## PbHgSSe (P3m1)
DFT-HSE06 results
calculated bandgap energy: 1.45 eV

## Ti2ZrNi4Sb4 (I-42m), [100]–[001] shear strain: +3%
DFT-HSE06 results
calculated bandgap energy: 0.93 eV

## Ta5Co (Cmmm)
PBEsol+DMFT results
highest long-lived on-site d-electron moment in the paramagnetic (PM) phase: 0.516 Bohr magnetons
highest instantaneous on-site magnetic moment of the d electrons: 1.551 Bohr magnetons
mass enhancement m*/m: 1.437

## Sc3Cu2Al (P4/mmm)
r²SCAN-L results
E_f: -0.35 eV per atom

## ZrTiV4Mo6 (C2/m)
optPBE-vdW results
density of states within about 0.4 eV of the Fermi energy: 1.116 states/eV per atom

## LiIO3 (Pmn21)
DFT-HSE06 results
strong-absorption edge at α = 10 × 10⁴ cm⁻¹: 4.766 eV
R(589 nm): 11.26 %
real refractive index (589 nm): 2.010
imaginary part of the refractive index at 589 nm: 0.000
real refractive index (193 nm): 2.424
imaginary part of the refractive index at 193 nm: 1.035
experiment: LiIO3 (P63): refractive index = 1.86 (single crystal)

## AlIn3N2PAs (P1), -1% uniaxial strain along [001]
DFT-HSE06 results
minimum optical phonon frequency ω_min at the Γ point (imaginary modes negative): 83.25 cm⁻¹

## CoGe2 (Cmce), (001) biaxial strain, ε = -0.75%
DFT-PBEsol results
remark: without LO-TO splitting
top zone-centre optical mode: 306 cm⁻¹

## Hf2InN (P6_3/mmc)
WC results
density of states within about 0.2 eV of the Fermi energy: 0.359 states/eV per atom

## CdTl4P4S (R3m)
SevenNet-l3i5 (machine-learned potential) results
remark: without LO-TO splitting
top zone-centre optical mode: 305 cm⁻¹

## B3N2P (Imm2), (100) biaxial strain, ε = +3.6%
DFT-r2SCAN results
remark: without LO-TO splitting
top zone-centre optical mode: 931 cm⁻¹

## TaNbMn (Imma)
DFT-r2SCAN results
total magnetic moment per atom: 0.47 Bohr magnetons per atom

## Na2CaGeCl6 (R3), 2 GPa
DFT-PBEsol results
remark: without LO-TO splitting
top zone-centre optical mode: 255 cm⁻¹

## RbKMg2As2 (P4mm)
DFT-PBEsol results
remark: doubtful
static ε_r: 12.0

## CsGeSbI6 (P312)
DFT-HSE06 results
average volume per atom: 51.0 Å³/atom

## HgGeF6 (R-3)
DFT-HSE06 results
calculated smallest direct gap: 4.897 eV
Hill shear modulus: 12.25 GPa
E_Hill: 29.47 GPa
C11: 29.05 GPa
C12: 0.11 GPa
C13: 15.95 GPa

## NaScTe2 (P-3m1)
DFT-HSE06 results
calculated bandgap energy: 1.48 eV
experiment: NaScTe2 (R-3m): band gap = 1.2 eV (powder, optical absorption)

## Al2Cl2I3Br (P1)
HSE06+D3(BJ) results
E_f: -1.32 eV per atom

## CdPt5P (P4/mmm)
HSEsol results
density of states within about 0.2 eV of the Fermi energy: 0.303 states/eV per atom

## ZrWIr6 (P-6m2), constrained to the TaWIr6 lattice
DFT-PBEsol results
300 K lattice-scattering resistivity in the basal plane: 10.48 μΩ-cm
e-ph resistivity at 300 K (I ∥ c): 8.688 μΩ-cm
electron-phonon coupling strength λ: 0.236
electron MFP at 300 K: 15.04 nm

## CaLaAsS (R3m)
PET-OMAD-S (machine-learned potential) results
E_f: -1.75 eV per atom

## ScLi2Sb (P4/mmm), constrained to the ScAg2Sb lattice
DFT-PBEsol results
density of states within about 0.2 eV of the Fermi energy: 0.345 states/eV per atom
mean carrier speed at the Fermi energy: 3.974 10⁵ m/s
Drude plasma energy ħω_p averaged over directions: 2.947 eV
Drude ħω_p (ab-plane component): 3.354 eV
ħω_p,c: 1.884 eV
⟨ρλ⟩ (orientational average): 25.84 10⁻¹⁶ Ω m²

## MgTiIrRh (F-43m)
DFT-r2SCAN results
density of states within about 0.2 eV of the Fermi energy: 0.103 states/eV per atom
Drude plasma energy ħω_p averaged over directions: 1.650 eV
⟨ρλ⟩ (orientational average): 90.31 10⁻¹⁶ Ω m²

## Hf4Cr (I4/m)
HSE12s results
calculated bandgap energy: 0.00 eV

## GaSeS (Pmna)
DFT-PBEsol results
remark: doubtful: it relaxed to a cell whose proportions differ from the given one's by over 8%
directionally averaged hole effective mass (harmonic mean): 0.632 m₀
Hill shear modulus: 16.25 GPa
E_Hill: 42.15 GPa
Poisson's ratio from the Hill-averaged bulk and shear moduli: 0.297
v_L (polycrystal): 3.610 km s⁻¹

## GaAl3N3As (P3m1), (0001) biaxial strain, ε = -2.4%
DFT-HSE06 results
calculated bandgap energy: 0.00 eV

## YInSTe (R3m)
DFT-PBEsol results
Debye temperature from elastic constants: 193.0 K

## Ca3W2O9 (R-3m)
DD-RSH-CAM results
calculated smallest direct gap: 4.987 eV

## LiBeSb (P63mc)
DFT-PBEsol results
calculated smallest direct gap: 1.215 eV

## Ta5Mo3 (P4/mmm)
DFT-HSE06 results
average volume per atom: 16.9 Å³/atom

## Cd2PtAg (P4/mmm)
LAK results
density of states within about 0.2 eV of the Fermi energy: 0.317 states/eV per atom

## CdZn8 (I4/mmm)
DFT-PBEsol results
minimum optical phonon frequency ω_min at the Γ point (imaginary modes negative): 57.31 cm⁻¹